When a sulfur atom occupying a phosphorus lattice site (S<sub>P</sub>) in BaCa<sub>2</sub>PAs (P4mm, no. 99) (1 out of 6) is calculated with WC (remark: doubtful: it includes the strain energy of another functional's geometry), the substitution energy is -1.15 eV. When ordered Mg<sub>0.5</sub>Zn<sub>0.5</sub>O (P3m1, no. 156) is calculated with PBE0@PBE, the calculated largest energy gap near the Fermi level is 4.354 eV and the calculated electronic gap between occupied and empty levels is 4.354 eV. Measurements on Mg0.5Zn0.5O (alloy, P63mc) find a band gap of 4.5 eV (film). We ran DFT (PBE) on AuYS<sub>2</sub>(11-20) surface (P3m1, no. 156) (t<sub>film</sub> = 6.6 Å) and found that its ionization energy is 3.95 eV. We ran PBE+D3(BJ) on a freestanding sheet of ordered InSe<sub>0.5</sub>S<sub>0.5</sub> (Pm, no. 6) (layer number N = 1) and found that its m<sub>e</sub>* is 0.22 m_e. We ran DFT (PBE) on HfTiN(100) surface (Pmn2<sub>1</sub>, no. 31) (t<sub>film</sub> = 7.9 Å) and found that its specific surface energy is 2.40 J m⁻². When Fe<sub>2</sub>CoNi<sub>5</sub> (Pmmm, no. 47) is calculated with r2SCAN meta-GGA, the DOS within ~0.4 eV of E<sub>F</sub> is 0.500 states/eV per atom, the spin polarization near the Fermi level is -46.38 % and the maximum site-projected spin moment is 3.147 μ_B. We ran DFT (PBEsol) on a (11-20) film of CrB2 (about 7 Å thick, with Mo for the outermost Cr) and found that its DOS within ~0.2 eV of E<sub>F</sub> is 0.672 states/eV per atom, its spin polarization near the Fermi level is 7.04 % and its maximum site-projected spin moment is 0.424 μ_B. When L10 NiCu(110) surface (t<sub>film</sub> = 10.5 Å) is calculated with DFT (PBEsol), the specific surface energy is 2.26 J m⁻². We ran vdW-DF2 on ScCuSi (P-62m, no. 189) and found that its calculated VBM–CBM gap is 0.00 eV. When zinc-blende aluminum arsenide is calculated with HSE06@PBE, the calculated VBM–CBM gap is 2.09 eV. Experimentally, it has a band gap of 2.16 eV (approximate). We ran DFT (PBEsol) on a hafnium atom occupying a zirconium lattice site (Hf<sub>Zr</sub>) in NiAs-type zirconium monotelluride (1 out of 18) and found that its substitution energy is 0.52 eV. We ran optB88-vdW on CdAl<sub>7</sub> (P2/m, no. 10) and found that its DOS within ~0.4 eV of E<sub>F</sub> is 0.412 states/eV per atom.